Computed values

When Sr<sub>2</sub>ZrTiO<sub>6</sub> (strontium zirconium titanium oxide) (Amm2, no. 38) is calculated with MACE-MPA-0 (machine-learned potential), the atomic volume is 13.6 Å3/atom.

We ran PBE on Cs2Ge2Br3I3 (Pmmm) and found that its atomic volume is 39.6 Å3/atom.

When wurtzite SiGe (P63mc) (-1.5% uniaxial strain along [1-100]) is calculated with PW91, the atomic volume is 21.8 Å3/atom.

Experiment gives unstrained ReO3 (Pm-3m) a volume of 13.02 Å³/atom (diffraction). We ran PET-OMat-S (machine-learned potential) on cubic ReO<sub>3</sub> (+0.5% biaxial strain parallel to (110)) and found that its atomic volume is 13.7 Å3/atom.